Computed values

crystal, symmetry, method, result, experiment
pyrargyrite (silver orthothioantimonite), -, DFT-HSE06, computed min. direct gap 2.14 eV; computed Eg^SOC 1.45 eV, "band gap = 1.91 eV (single crystal, 300 K, optical absorption edge)"
stannite-type GaZn2CuSe4, -, DFT-HSE06, computed min. direct gap 1.85 eV, -
tetragonal SnIn2ZnSb4, "I-42m, no. 121", DFT-HSE06, computed min. direct gap 0.35 eV; computed Eg^SOC 0.09 eV; volumetric mass density 5.61 g/cm³; E_compound − E_competing phases 5 meV atom⁻¹, -
monoclinic potassamide, "P21/m, no. 11", DFT-HSE06, computed min. direct gap 3.68 eV, -
monoclinic Ag3TeS, "P21/c, no. 14", DFT-HSE06, computed min. direct gap 1.20 eV, -
monoclinic Gd2Si4CN6, "P21/c, no. 14", DFT-HSE06, computed min. direct gap 4.30 eV; computed Eg^SOC 4.21 eV, -
trigonal Sn3BaO4, "P-3, no. 147", DFT-HSE06, computed min. direct gap 2.79 eV; computed Eg^SOC 2.66 eV, -
triclinic disodium tetratellurite, "P-1, no. 2", DFT-HSE06, computed min. direct gap 4.23 eV; computed Eg^SOC 4.08 eV, -
Cd3BeS4, I-42m, DFT-HSE06, computed min. direct gap 2.75 eV, -
monoclinic TiSi2O6, "C2/c, no. 15", DFT-HSE06, computed min. direct gap 6.24 eV, -
monoclinic MoCa2O5, "C2, no. 5", DFT-HSE06, computed min. direct gap 4.57 eV; computed Eg^SOC 4.51 eV; volumetric mass density 3.52 g/cm³; E_compound − E_competing phases 56 meV atom⁻¹, -
pseudocubic Si3P4, "P-43m, no. 215", DFT-HSE06, computed min. direct gap 1.09 eV, -
orthorhombic BeCa2AsP, "Cmc21, no. 36", DFT-HSE06, computed min. direct gap 1.31 eV, -
orthorhombic ordered In0.5Al0.5N, "Pna21, no. 33", HSEsol, computed min. direct gap 2.87 eV; volumetric mass density 5.67 g/cm³; E_compound − E_competing phases 11 meV atom⁻¹, "In0.5Al0.5N (alloy, wurtzite, P63mc): optical gap = 2.56 eV (film, sputtered on sapphire, degenerate n-type 10^20-10^21 cm-3, Burstein-Moss shifted)"
hexagonal rubidium magnesium trifluoride, "P63/mmc, no. 194", DFT-HSE06, computed min. direct gap 9.43 eV, -
wurtsalt ZrZnN2, -, DFT-HSE06, computed min. direct gap 3.94 eV, -